We ran PET-OMat-S+D3(BJ) (machine-learned potential) on Hg2Cd2MgTe5 (R3m, No. 160) (under biaxial strain of -1% in the (0001) plane) and found that its energy relative to the unstrained cell is 1.421 meV/atom and its mean in-plane stress, positive in tension is -0.668 GPa.
We ran PBEsol on paramontroseite VO2 (under biaxial strain of -2% in the (001) plane) and found that its volume is 10.2 Å³ per atom. Measurements on unstrained VO2 (Pnma) find a volume of 11.21 Å³/atom (diffraction).